InSiPS (space group No. 31) by r2SCAN+rVV10 → theoretical energy band gap 0.97 eV
beta-Hg (space group I4/mmm) by vdW-DF-cx → cell volume per atom 24.6 Å3/atom [expt.: Hg (P21/c): volume 45.13 Å³/atom (diffraction)]
Li2CuIn2AlTe6 (space group I-42d) by r2SCAN with the gap of HSE06, with independent particles → optical constant k of the film at 248 nm 1.67, n (film, λ = 248 nm) 2.77
Pb3AsF3 (space group No. 156) by rev-vdW-DF2 → E_f -1.51 eV atom⁻¹
barium platinate (space group No. 62), temperature: 300 by Boltzmann equation in r2SCAN → average κL at room temperature (BTE, r2SCAN) 10.53 W/(m K), minimum over directions of the r2SCAN lattice thermal conductivity (LTC) at room temperature 2.64 W/(m K), ratio of the largest to the smallest principal lattice thermal conductivity at room temperature calculated with r2SCAN 10.0, mean phonon Γ/ω (r2SCAN, 300 K) 1.3 %, off-diagonal fraction κOD/κL at room temperature (BTE, r2SCAN) 2.32 %
KMo4O6 (space group No. 127), (100) slab by DFT (r2SCAN) → work function Φ 5.01 eV
Ni2(AsO4)F (space group No. 9), temperature: 300 by Boltzmann equation in r2SCAN+U → mean relative phonon linewidth at room temperature (r2SCAN+U) 1.9 %, off-diagonal share of the phonon thermal conductivity at room temperature (Hubbard-corrected r2SCAN) 12 %
NaLi3CuAgSb2 (space group Pmm2) by r2SCAN+rVV10 → bulk modulus K 52 GPa
K5CuO2(O2) (space group Cccm), (150) surface by r2SCAN+U → surface energy σ 0.32 J m-2
BaTiO(BO3)F (space group No. 173) by DFT (r2SCAN) → E_f -3.26 eV atom⁻¹
Ca2Re8BeB7 (space group No. 1) by DFT (PBEsol) → net spin moment 0.00 μB per atom
ZnGa3GeP5 (space group No. 20) by DFT (r2SCAN) → mass density 4.15 g cm⁻³, energy above the convex hull of competing phases 3 meV per atom, cohesive energy (E_coh) 3.51 eV atom⁻¹
CaLaMg2Au3Te2 (space group P4/nmm) by DFT (r2SCAN) → mass density 7.63 g cm⁻³, cohesive energy (E_coh) 3.72 eV atom⁻¹, density of states at the Fermi level 0.244 per eV per atom
LuB2C2 (space group No. 127), spin-orbit: if heavy by Eliashberg theory (on r2SCAN's linear response, with PBEsol's spin-orbit correction) → ξ_clean (r²SCAN, incl. spin-orbit coupling correction, if any) 159 nm, superconducting gap variation across the Fermi surface (r2SCAN, SOC-corrected where applicable) 32 %, λ × mean-squared phonon energy from r2SCAN (SOC correction included, if any) 1477 meV²
Pd2I3Br (space group No. 4) by an optimally tuned hybrid (PBE-based, with a spin-orbit correction) → theoretical energy difference ΔEg between the smallest direct and fundamental band gaps using the optimally tuned (OT) hybrid 0.23 eV
Sr3Bi4O9 (space group No. 9) by hybrid DFT (HSE06) → net spin moment 0.00 μB per atom